Simulation summary

Task: estimate the r2SCAN+rVV10 result for K2Pu2Cl7 (space group Cmmm).
Answer: volume 30.2 Å³/atom

Task: estimate the r2SCAN+rVV10 result for C3H8NNaO6S (space group P21/c).
Answer: C 2p PDOS per atom integrated over occupied states 2.6, centre of gravity of the occupied C 2p states with respect to the top of the valence band -5.23 eV, O 2p PDOS per atom integrated over occupied states 4.9, centre of gravity of the occupied O 2p states with respect to the top of the valence band -2.83 eV, N 2p PDOS per atom integrated over occupied states 4.0 and centre of gravity of the occupied N 2p states with respect to the top of the valence band -6.79 eV

Q: What does r2SCAN give for Cu1 La1 Zn1 (space group Pmma, No. 51)?
A: The L* (CIELAB colour) is 84, the a* is 0.00, the yellowness (b*) is 13 and the chroma C* is 13.

Q: What does r2SCAN give for Zn1 Zr1 (space group Pnma, No. 62)?
A: The volume is 18.6 Å³/atom.
Measurements on Zn1 Zr1 (Pm-3m) find a volume of 18.56 Å³/atom (diffraction).

Task: estimate the r2SCAN+rVV10 result for Ba2 S1 Te1 (space group R-3m, No. 166).
Answer: in-plane electron effective mass m*ab 0.41 mₑ and electron mass parallel to the c-axis 0.44 mₑ

Q: What does HSE06 give for manganese(II) tungstate (space group Cmcm, No. 63)?
A: The largest magnitude of the magnetisation integrated over one Mn-centred atomic sphere is 4.21 μ_B.
In experiments on MnWO4 (wolframite, monoclinic P2/c), the ordered moment is 4.5 μB (for Mn, 9 K, neutron diffraction).

Q: What does r2SCAN+rVV10 give for Ge3 La8 S1 Se4 (space group R-3m, No. 166)?
A: The occupied Ge 4p band center relative to the Fermi level is -1.33 eV, the Se 4p PDOS per atom integrated over occupied states is 4.5, the occupied Se 4p band center relative to the Fermi level is -3.97 eV, the S 3p PDOS per atom integrated over occupied states is 4.6 and the occupied S 3p band center relative to the Fermi level is -4.26 eV.

Q: What does r2SCAN+rVV10 give for La6As3P2Te (space group C2/m)?
A: The zz component of the P electric-field-gradient tensor in its principal axis system is -0.20 ×10²¹ V/m², the electric field gradient asymmetry η at the phosphorus nucleus is 0.38, the zz component of the Te electric-field-gradient tensor in its principal axis system is -1.14 ×10²¹ V/m² and the electric field gradient asymmetry η at the tellurium nucleus is 0.40.

Q: What does r2SCAN+rVV10 give for As1 P3 (space group Cm, No. 8)?
A: The heat of formation is 0.06 eV per atom.

Task: estimate the r2SCAN result for Sc3Ti4 (space group P63/m).
Answer: average partial charge on scandium by Bader partitioning 1.04 e and average partial charge on titanium by Bader partitioning -0.78 e

Task: estimate the r2SCAN result for MgMnRuGa (space group F-43m).
Answer: interband ε2 at 3 eV 9.8 and interband ε2 at 5 eV 7.8

Q: What does r2SCAN give for Mg1 P2 Sn1 (space group I-42d, No. 122)?
A: The K0 is 63 GPa.

Q: What does r2SCAN give for C1 Ti3 Zn3 (space group Fd-3m, No. 227)?
A: The volume is 13.6 Å³/atom.

Task: estimate the r2SCAN result for Al4 Cu4 La3 (space group I-43m, No. 217).
Answer: Bader volume averaged over La sites 24.5 Å³, Bader volume averaged over Cu sites 26.0 Å³ and Bader volume averaged over Al sites 12.5 Å³

Q: What does r2SCAN give for zinc cadmium selenocyanate (space group I-4, No. 82)?
A: The energy separation ΔE to the next valence band is 0.01 eV.

Q: What does r2SCAN give for Cu5 Ga1 Ni2 (space group Pbam, No. 55)?
A: The volume is 11.4 Å³/atom.

Q: What does r2SCAN give for Pd2 Sn4 Y1 (space group Pnma, No. 62)?
A: The heat of formation is -0.52 eV per atom.

Q: What does r2SCAN give for Fe1 Ir1 V6 (space group Amm2, No. 38)?
A: The ρ × λ (worst axis) is 15.7 ×10⁻¹⁶ Ω m² and the transport spin polarisation is -23 %.

Task: estimate the r2SCAN+rVV10 result for Ba1 Ge1 P1 (space group P21/m, No. 11).
Answer: K0 37 GPa

Q: What does r2SCAN give for Ag3 Au2 Ca4 (space group P-3m1, No. 164)?
A: The average partial charge on calcium by Bader partitioning is 1.36 e, the average partial charge on silver by Bader partitioning is -0.80 e and the average partial charge on gold by Bader partitioning is -1.53 e.

Q: What does r2SCAN give for Cu2 Y3 (space group Cmmm, No. 65)?
A: The zz component of the Cu electric-field-gradient tensor in its principal axis system is -6.60 ×10²¹ V/m², the electric field gradient asymmetry η at the copper nucleus is 0.22, the abs(CQ) for Cu is 35.1 MHz and the highest Cu NQR frequency is 17.7 MHz.

Q: What does r2SCAN give for Ca3 In2 N6 Np1 (space group C2/m, No. 12)?
A: The distance between the nearest neptunium and nitrogen atoms is 2.17 Å, the distance between the nearest indium and nitrogen atoms is 2.34 Å and the distance between the nearest calcium and nitrogen atoms is 2.42 Å.

Q: What does r2SCAN+rVV10 give for Cl7 Rb3 Th1 (space group Cm, No. 8)?
A: The zz component of the Th electric-field-gradient tensor in its principal axis system is 8.70 ×10²¹ V/m², the electric field gradient asymmetry η at the thorium nucleus is 0.98, the abs(CQ) for Th is 654 MHz and the highest Th NQR frequency is 174 MHz.

Q: What does r2SCAN give for Y2Zn7Al (space group P-4m2)?
A: The Y 4d PDOS at EF (states/eV/Y atom) is 1.11, the Zn 3d PDOS at EF (states/eV/Zn atom) is 0.011 and the Al 3p PDOS at EF (states/eV/Al atom) is 0.31.